Calculated properties

orthorhombic ruthenium (Ru) (No. 42)
functional: r2SCAN-L
volume: 13.9 Å³/atom
lab value: Ru (P63/mmc): volume 13.57 Å³/atom (diffraction)

tetragonal InZnLu2 (No. 139)
functional: BEEF-vdW
volume: 23.7 Å³/atom

monoclinic ordered Ga0.5Al0.25In0.25P (No. 8)
functional: PET-OMAD-S (machine-learned potential)
volume: 21.6 Å³/atom

tetragonal Cu2HfCa (No. 123)
functional: AM05
volume: 18.6 Å³/atom

orthorhombic PdPtHf2 (No. 65)
functional: DFT-PBEsol
remark: doubtful: it relaxed to a cell whose proportions differ from the given one's by over 8%
volume: 17.7 Å³/atom

rhombohedral Mg3BeSTe3 (No. 160)
functional: DFT-PBEsol
volume: 27.4 Å³/atom

rhombohedral Sc4Ca3O9 (No. 148)
functional: hybrid DFT (HSE06)
volume: 12.9 Å³/atom

monoclinic lithium orthotantalate (Li3TaO4) (No. 12), -3% biaxial strain in the (001) plane
functional: DFT (r2SCAN)
volume: 8.9 Å³/atom
lab value: unstrained Li3TaO4 (C2/c): volume 9.43 Å³/atom (293 K, diffraction)

Al5P2AsSb2 (I-4m2)
functional: GAM
volume: 24.9 Å³/atom

trigonal GeZr4S3Se7 (No. 156)
functional: vdW-DF2
volume: 27.1 Å³/atom

orthorhombic NaLaSrSSe2 (No. 63)
functional: DFT (r2SCAN)
volume: 27.6 Å³/atom

hcp lead (No. 194)
functional: PBEsol+D3
volume: 28.9 Å³/atom
lab value: volume 29.31 Å³/atom (diffraction)